First-principles data

According to LAK, AlB2-type MgB2 (P6/mmm) has a longitudinal sound speed of 11.2 km/s, a transverse sound velocity v_t of 7.02 km/s and a Θ_D of 1060 K. Experiment gives it a Debye temperature of 920 K (calorimetric, effective value from 300 K specific heat). At the DFT (PBE) level, monoclinic CrS shows an E_form of -0.5 eV per atom. Experimentally, CrS (C2/c) has a formation enthalpy of -155.6 kJ/mol, or -0.8063 eV/atom (monoclinic, 298 K). At the vdW-DF3-opt2 level, CeOs4P12 (Im-3, #204) shows an incompressibility of 179 GPa. In the lab, it shows a bulk modulus of 150 GPa (filled skutterudite, LaFe4P12 type, x-ray diffraction). According to DFT (PBE), pyrite-type NiS2 has an E_form of -0.3 eV per atom. Experimentally, NiS2 (Pa-3) has a formation enthalpy of -131.4 kJ/mol, or -0.454 eV/atom (298 K). According to PBE+D3, rock-salt TiC has an elastic constant C33 of 564 GPa, an elastic constant C44 of 175 GPa and an elastic constant C66 of 175 GPa. As measured, TiC (Fm-3m) has a C44 of 175 GPa. According to r²SCAN+D3, Ti2AlC MAX phase (P63/mmc) has a net magnetic moment μ of 0.0 μB per atom. According to PBE0, Ba3Bi2TeO9 (P-3c1) has a calculated energy gap of 3.8 eV. At the LAK level, C15 HfV2 shows a longitudinal sound speed of 4.71 km/s, a transverse sound velocity v_t of 2.44 km/s and a Θ_D of 312 K. In experiments on HfV2 (Fd-3m), the Debye temperature is 187 K (Laves phase, calorimetric).